C20H17ClN2O4 (P1): calculated and measured properties

Volume
- calculated, rVV10: 9.659 Å³/atom
- calculated, r²SCAN+rVV10: 9.52 Å³/atom
- calculated, HSE06+D3: 9.813 Å³/atom
- calculated, r²SCAN+D3(BJ): 9.599 Å³/atom
- calculated, PET-OMat-S+D3(BJ) (machine-learned potential): 9.783 Å³/atom
- measured: 10.29 Å³/atom (296 K, diffraction)